Computed values

| Compound | Symmetry | Case | measured | Theory | Remark | Result |
|---|---|---|---|---|---|---|
| TiPtSe4 | - | Ta substituting for Ti in a sheet, 1 in 6 | - | HSE06 | doubtful: it includes the strain energy of another functional's geometry | substitution energy E_sub 1.55 eV |
| Zr2Ti2CN3 | R3m | (11-20) surface, 7.8 Å film | - | PBEsol | - | mean nearest-neighbor separation 2.074 Å; slab thickness between the outermost nuclei 6.299 Å; shortest interatomic distance d_min 1.957 Å |
| Cl₄CrRb₂ | No. 139 | (001) face, 7.9 Å film | - | TM | - | net spin moment 0.57 Bohr magnetons per atom |
| C₅Ta₃TiV | No. 107 | - | - | HSE06 | doubtful: it includes the strain energy of another functional's geometry | formation energy -0.76 eV per atom |
| A15 AuTa₃ | No. 223 | Lu incorporated on the Au sublattice, 1 in 8 | - | r2SCAN | - | near-Fermi-level density of states (DOS, window half-width ≈ 0.4 eV) 1.012 states/eV per atom |
| GaS₂SbTe | No. 9 | (010) face, 18.6 Å film | - | LDA | doubtful: it includes the strain energy of another functional's geometry | surface formation energy 0.26 J m-2 |
| HfVO4 | P21/c | - | - | r2SCAN | - | net spin moment 0.17 Bohr magnetons per atom |
| ordered ScIn₀.₈Ga₀.₂ | No. 123 | neutral Sc-on-Ga antisite, 40-atom cell, from the pure elements | - | r2SCAN | - | ΔEf 1.59 eV |
| Ge₂MnZr | No. 129 | (100) face, 11.2 Å film | - | PBEsol | - | net spin moment 0.51 Bohr magnetons per atom |
| TiVCoAl | F-43m | (110) surface, 6.3 Å film | - | r²SCAN+rVV10 | doubtful | surface formation energy 2.63 J m-2 |
| ordered ZrIn₀.₅Al₀.₅ | No. 139 | (100) face, 4.3 Å film | - | PBEsol | - | vacuum work function 3.71 eV |
| Pt4Sn | I4/m | (101) surface, 10.2 Å film | - | vdW-DF2 | - | vacuum work function 4.94 eV |
| CaCoC2O6 | R-3 | neutral C vacancy, 40-atom cell | - | PBEsol | doubtful: the moment doesn't fit the electron count, so bands are partly filled on this k-mesh | calculated maximum gap around the Fermi energy 0.484 eV; calculated ε(lowest unoccupied) − ε(highest occupied) 0.000 eV |
| Pt₂SiSr | No. 180 | (112̄0) face, 7.2 Å film | - | HSE06 | - | near-Fermi-level density of states (DOS, window half-width ≈ 0.2 eV) 0.411 states/eV per atom |
| YCr2O6 | P-31m | Mn substituting for Cr, 1 in 6 | - | r2SCAN | - | unit-cell parameter a 4.924 Å; lattice parameter c 4.814 Å; average distance from the dopant site to its 6 nearest neighbors 1.873 Å; change in cell volume per atom -0.097 % |
| hexagonal GeO₂ | - | P incorporated on the Ge sublattice, 1 in 9 | - | LDA | doubtful: it includes the strain energy of another functional's geometry | substitution energy E_sub 0.34 eV |
| AlB2-type B₂W | - | - | - | r²SCAN-L | - | near-Fermi-level density of states (DOS, window half-width ≈ 0.4 eV) 0.460 states/eV per atom |
| CoSi₄Ti | No. 166 | (112̄0) face, 3.6 Å film | - | HSEsol | doubtful: it includes the strain energy of another functional's geometry | surface formation energy 1.85 J m-2 |
| AgGa₂Se₄ | No. 82 | Ge incorporated on the Ga sublattice (site 1 of 2), 1 in 10 | - | HSE06 | doubtful: it relaxed to a cell whose proportions differ from the given one's by over 8% | near-Fermi-level density of states (DOS, window half-width ≈ 0.4 eV) 0.493 states/eV per atom |
| Zr6FeGa2 | P-62m | neutral Ga vacancy, 27-atom cell, from the pure elements | - | r2SCAN | - | ΔEf 3.22 eV |
| CoMo₃Ni₂Si₃ | No. 44 | (100) face, 7.4 Å film | - | r2SCAN | - | near-Fermi-level density of states (DOS, window half-width ≈ 0.2 eV) 0.704 states/eV per atom |
| NbO₄V | No. 13 | (001) face, 10.0 Å film | - | r2SCAN | - | net spin moment 0.33 Bohr magnetons per atom |
| InPt₂Y₂ | No. 127 | - | - | PET-MAD-S 1.6 (machine-learned potential) | - | incompressibility 91 GPa |
| SrPdZnSn2 | P4/nmm | (100) surface, 9.1 Å film | - | r2SCAN | doubtful | near-Fermi-level density of states (DOS, window half-width ≈ 0.2 eV) 0.517 states/eV per atom |
| pyroxene-type BiGaO₃ | - | (001) face, 5.0 Å film | - | PBEsol | - | surface formation energy 0.90 J m-2 |
| MnSe | No. 166 | neutral Se vacancy (site 1 of 2), 24-atom cell | - | PBEsol | not the ground state; doubtful: the average over energy may be far from the value at the Fermi level itself, and can even change the other way | near-Fermi-level density of states (DOS, window half-width ≈ 0.4 eV) 0.798 states/eV per atom |
| Fe4Al3 | I4/mmm | (101) surface, 8.7 Å film | - | MEAM (force field) | - | surface formation energy 1.98 J m-2 |
| Al₂O₆PbZr | No. 164 | - | - | MACE-MPA-0 (machine-learned potential) | without LO-TO splitting | highest Γ-point phonon frequency 837 cm^-1 |
| Co₃FeNi₃Pt | No. 166 | Zn incorporated on the Fe sublattice, 1 in 4 | - | PBEsol | - | near-Fermi-level density of states (DOS, window half-width ≈ 0.4 eV) 1.146 states/eV per atom; spin polarization around the Fermi energy -53.40 %; net magnetic moment of the simulation cell (spin only) 35.28 Bohr magnetons; largest local spin magnetic moment μ_spin 2.814 Bohr magnetons |
| YAg2Al | Fm-3m | (110) surface, 11.9 Å film | - | MS0 | - | near-Fermi-level density of states (DOS, window half-width ≈ 0.2 eV) 0.478 states/eV per atom |
| GeS₂ | No. 43 | - | GeS2 (P21/c): formation enthalpy = -125 kJ/mol (at 298 K, by fluorine bomb calorimetry) | PBEsol | - | formation energy -0.35 eV per atom |
| PtTi | - | (110)-oriented film, about 8 Å thick, with Ni for the outermost Pt | - | HSE06 | - | calculated band gap Eg 0.00 eV |